First-principles data

1. NiNaF3 (Pm-3m): MACE-MPA-0 (machine-learned potential) G_VRH 40.19 GPa, Young's modulus E in the Hill approximation 104.5 GPa, elastic stiffness c11 159.7 GPa, elastic stiffness c12 50.40 GPa, elastic stiffness c44 32.65 GPa, ν_VRH 0.299
2. VAl (P-6m2), +1.5% biaxial strain in the (0001) plane: revPBE density of states within about 0.2 eV of the Fermi energy 0.736 states/eV per atom, average Fermi velocity 3.438 10⁵ m/s, E_strained − E_unstrained 6.511 meV atom⁻¹, direction-averaged in-plane stress σip (positive for tension) 4.358 GPa
3. Cd2MgS3 (P3m1), under biaxial strain of +1.2% in the (0001) plane: DFT (LDA) calculated lowest direct bandgap 1.339 eV
4. Nb2Ti3N5 (Immm): DFT-PBEsol density of states within about 0.2 eV of the Fermi energy 0.433 states/eV per atom
5. CuInW2O8 (P2): hybrid DFT (HSE06) calculated bandgap 1.47 eV
6. ZrNbN2 (I41/amd), +3% biaxial strain in the (001) plane: optB88-vdW (remark: doubtful: it includes the strain energy of another functional's geometry) E_strained − E_unstrained -2.414 meV atom⁻¹
7. LaCu3Pt2 (P6/mmm), [1-100] axis strained uniaxially by +0.8%: DFT (r2SCAN) density of states within about 0.2 eV of the Fermi energy 0.275 states/eV per atom, E_strained − E_unstrained 0.415 meV atom⁻¹, applied uniaxial stress (σ > 0 for tension) 1.053 GPa
8. MgZnO2 (P3m1), +1% uniaxial strain along [0001]: DFT-PBEsol a-axis length 3.253 Å, lattice constant c 15.55 Å, density 4.253 g cm⁻³, mean nearest-neighbour (NN) spacing 1.973 Å, minimum first-shell coordination distance d_min of O 1.962 Å, longest O–neighbour distance in the first coordination sphere 1.992 Å
9. NbWMo2S8 (Pmm2), [010] axis strained uniaxially by -3%: DFT (r2SCAN) density of states within about 0.4 eV of the Fermi energy 0.225 states/eV per atom
10. TlGeI3 (R3m), [0001] axis strained uniaxially by +0.8%: DFT-PBEsol electron effective mass m* 0.17 mₑ
11. ordered RbGeCl1.5I1.5 (Pmmm): rev-vdW-DF2 wavenumber of the lowest-lying optical phonon at the Brillouin zone centre (negative if imaginary) -147.8 cm-1
12. ordered In0.5Ga0.5Se, two-dimensional crystal, in-plane strain: -0.75%, biaxial: DFT-PBE E_strained − E_unstrained 0.856 meV atom⁻¹, mean in-plane stress (σxx + σyy)/2 (negative in compression) -0.558 N/m
13. Al2SbBi (Pm), Pm order with 44% unlike pairs: DFT-PBEsol electron effective mass m* 0.03 mₑ
14. ordered Al0.75Ga0.25N (P3m1): PET-MAD-S 1.6 (machine-learned potential) E_form -1.40 eV/atom
15. Ga2AlP2Sb (Cm): PET-MAD-S 1.6 (machine-learned potential) E_form -0.43 eV/atom
16. Ba3SnTi2O9 (P4/mmm): hybrid DFT (HSE06) calculated bandgap 3.19 eV
17. Ti (P6/mmm): DFT-PBE volume 17.1 Å³/atom; vs lab value: Ti (P63/mmc): volume 17.66 Å³/atom (diffraction)
18. GeBi2Ga2Te7 (P-3m1): rev-vdW-DF2 density of states within about 0.4 eV of the Fermi energy 0.336 states/eV per atom
19. θ-Ni2Si (P63/mmc), at 10 GPa: DFT (r2SCAN) density of states within about 0.2 eV of the Fermi energy 0.528 states/eV per atom
20. ordered Mg0.2Zn0.8O (C2/m): DFT (r2SCAN) minimum first-shell coordination distance d_min of O 2.106 Å, longest O–neighbour distance in the first coordination sphere 2.143 Å
21. Ga3SbN4 (Cm): GFN1-xTB (tight binding) wavenumber of the lowest-lying optical phonon at the Brillouin zone centre (negative if imaginary) 46.77 cm-1
22. Nb2Se3S, sheet: MS2 (remark: doubtful) work function φ 5.79 eV
23. IrCu3 (Fm-3m): DFT (LDA) volume 11.8 Å³/atom
24. YAu2Tl (Fm-3m): DFT-PBEsol volume 21.0 Å³/atom